Calculated properties

| Crystal | Symmetry | Case | lab value | Method | Remark | E_form [eV per atom] |
|---|---|---|---|---|---|---|
| FePtSi4 | R-3m | - | - | PBEsol | - | -0.50 |
| Fe2PtNi | Pmmm | - | - | LDA | doubtful: it includes the strain energy of another functional's geometry | -0.06 |
| Ti2HfCN2 | P-3m1 | - | - | r2SCAN | - | -1.71 |
| 4Hb-TaSe2 | - | 2D sheet, 1 layer | - | LDA | doubtful: it includes the strain energy of another functional's geometry | -0.70 |
| Hf3Ge4Si2 | C222 | - | - | PBE | doubtful: it includes the strain energy of another functional's geometry | -0.44 |
| WHfO4 | P-42_1m | - | - | PBE | - | -2.51 |
| In3NPSb | P3m1 | - | - | PET-OMAD-S (machine-learned potential) | - | 0.14 |
| In3Ga2N5 | Cm | - | - | LDA | doubtful: it includes the strain energy of another functional's geometry | -0.35 |
| WReS2Se2 | Pm | - | - | r2SCAN+rVV10 | doubtful: it includes the strain energy of another functional's geometry | -0.52 |
| Ga2SeS | R3m | 2D sheet, 1 layer | - | MACE-MPA-0+D3(BJ) (machine-learned potential) | - | -0.59 |
| ZrWC | P3m1 | - | - | PET-MAD-S 1.6 (machine-learned potential) | - | -0.42 |
| RuIr2NiSi8 | P2/m | - | - | PBE | - | -0.41 |
| CaMg3F8 | Pm-3m | - | - | r2SCAN+D4 | doubtful: it includes the strain energy of another functional's geometry | -3.84 |
| Pd3Pt2NiGe3 | Pm | - | - | revTPSS | doubtful: it includes the strain energy of another functional's geometry | -0.52 |
| tetragonal WSi2 | I4/mmm | - | formation enthalpy = -22.2 kcal/mol (298 K, listed as formation energy) | optB88-vdW | doubtful: it includes the strain energy of another functional's geometry | -0.18 |
| Cd3ZnSeSTe2 | Cm | - | - | PBE | - | -0.53 |
| InGa2Sb3Te9 | - | 2D sheet | - | LDA | - | -0.10 |
| NbMo2 | P-3m1 | - | - | PBEsol | - | -0.09 |
| In3Al2P2As3 | R3m | - | - | PBEsol | - | -0.30 |
| Li2GeO3 | Cmc2_1 | - | - | PBE | - | -1.93 |
| brunogeierite (Fe2GeO4) | - | - | - | PBEsol | - | -1.33 |
| Ca3SnTa4O14 | R-3m | - | - | PBEsol | - | -2.93 |
| Ge2SiC | R3m | - | - | rSCAN | doubtful: it includes the strain energy of another functional's geometry | 0.54 |
| defect chalcopyrite CdGa2Se4 | - | - | - | LDA | - | -0.59 |
| tetragonal AgInSe2 | - | - | formation enthalpy = -241.8 kJ/mol | PBE+D3 | doubtful: it includes the strain energy of another functional's geometry | -0.42 |
| Pd2GaSb | Pmn21 | - | - | PBEsol | - | -0.54 |
| rutile TiO2 | P4_2/mnm | - | formation enthalpy = -943.9 kJ/mol (298 K, CODATA review of thermochemical data) | r2SCAN | doubtful: it includes the strain energy of another functional's geometry | -3.36 |
| GeO2 | R32 | - | GeO2 (phase not stated): formation enthalpy = -580 kJ/mol (298 K) | PBE | - | -1.53 |
| Ti2CN | R-3m | - | - | PW91 | doubtful: it includes the strain energy of another functional's geometry | -1.51 |
| Cr2IBr5 | - | 2D sheet | - | PBEsol | - | -0.87 |
| SnBiSbTe4 | C2/m | 2D sheet, 1 layer | - | rVV10 | - | -0.15 |
| Sb4SeS3I4 | Pm | - | - | r2SCAN+rVV10 | doubtful: it includes the strain energy of another functional's geometry | -0.52 |